- brannerite-type O₆V₂Zn: r2SCAN+U bulk modulus B 62 GPa [experiment: bulk modulus 129 GPa (monoclinic ambient phase, 300 K, high-pressure synchrotron powder XRD)]
- hexagonal Ba₅FNb₃O₁₂ (P6₃/m): r2SCAN+rVV10 bulk modulus B 63 GPa